Computed values

Formula	Symmetry	Case	experimental value	Functional	Remark	Result
rock-salt SrO	Fm-3m, no. 225	under 2 GPa pressure	SrO (Fm-3m) at ambient pressure: volume = 14.99 Å³/atom (diffraction)	PBEsol	-	cell volume per atom 16.6 Å³ per atom
AlB3N2P2	P3m1, no. 156	-	-	LDA	-	directionally averaged hole effective mass (harmonic mean) 0.399 m_0
spinel Mg2VO4	-	magnetic moments reversed on every other (001) plane	-	revPBE	-	net magnetic moment μ 0.00 Bohr magnetons per atom
CoRuNi2Ge4	Pm, no. 6	-	-	PBEsol	-	cell volume per atom 13.4 Å³ per atom
CoNiGeSi	Pm	-	-	PBE	-	length of lattice vector a 5.277 Å; lattice constant b 3.287 Å; unit-cell parameter c 5.880 Å; mass per unit volume 7.108 g cm⁻³; average nearest-neighbor distance 2.308 Å; β (conventional cell) 90.16 deg
ScBSe3	I-4m2, no. 119	-	-	PET-MAD-S 1.6 (machine-learned potential)	without LO-TO splitting	highest phonon wavenumber at q = 0 (without LO–TO splitting) 590 cm^-1
InBAl2P4	P3m1, no. 156	-	-	PET-MAD-S 1.6 (machine-learned potential)	-	cell volume per atom 19.5 Å³ per atom
WTa5N6	C2/m, no. 12	cell parameters taken from WMo5N6	-	PBE	-	average nearest-neighbor distance 2.177 Å; ⟨d⟩ from the Ta site to its 6 NNs 2.184 Å